DFT results

- In2AlVO6 (P-6m2): DFT (r2SCAN) volume 11.3 Å³/atom
- ErZrSbO5 (P21/c): r2SCAN+rVV10 volume 13.4 Å³/atom
- Ag2Hg5Te8Tl4 (P-1, no. 2): DFT (PBEsol) volume 30.0 Å³/atom
- YBiCo2Se5 (P21/m): r2SCAN+rVV10 volume 25.9 Å³/atom
- GaSn3As5 (Cm): r2SCAN+rVV10 volume 23.3 Å³/atom
- SrSc2TiS6 (R-3): DFT (r2SCAN) volume 24.5 Å³/atom
- Bi3GaSe6 (P-3m1): r2SCAN+rVV10 volume 28.7 Å³/atom
- Bi2FeO5 (P1, no. 1): r2SCAN+U+rVV10 volume 13.3 Å³/atom
- La3NbS5 (C2/m, no. 12): r2SCAN+rVV10 volume 23.8 Å³/atom
- N5SrVZr2 (Pnma, no. 62): r2SCAN+rVV10 volume 12.2 Å³/atom
- O6RhRu2 (C2/m, no. 12): DFT (r2SCAN) volume 10.4 Å³/atom
- Sr3Nb2O8 (C2/m), no spin: r2SCANh volume 15.7 Å³/atom
- AuGeNbO5 (R-3m): DFT (r2SCAN) volume 13.0 Å³/atom
- BiNi3S (Pmma, no. 51): r2SCAN+rVV10 volume 14.7 Å³/atom
- Mn8Ti3Zr (P3m1, no. 156): DFT (r2SCAN) volume 14.8 Å³/atom
- Al4CoFe3 (P4/mmm, no. 123): DFT (r2SCAN) volume 12.3 Å³/atom
- Co2Se3Zr (P21/m, no. 11): r2SCAN+rVV10 volume 21.1 Å³/atom
- Ga2Mg3O6 (Pmma, no. 51): DFT (r2SCAN) volume 9.9 Å³/atom
- FeAlTeO6 (P-421m): DFT (r2SCAN) volume 10.2 Å³/atom
- CsK2Mg4Ga4(NO)F24·H2O (P1, no. 1): DFT (r2SCAN) volume 13.6 Å³/atom
- MnTe2 (Pnnm): DFT (r2SCAN) volume 28.6 Å³/atom; vs expt.: MnTe2 (Pa-3): volume 27.89 Å³/atom (diffraction)
- Lu2MgO6Sn (P21/c, no. 14): PBE0 volume 11.7 Å³/atom
- Cu5NiPd2 (I4/mmm, no. 139): DFT (r2SCAN) volume 12.2 Å³/atom
- AlBiSc2Te5 (P21/m, no. 11), without spin polarization: r2SCAN+rVV10 volume 32.8 Å³/atom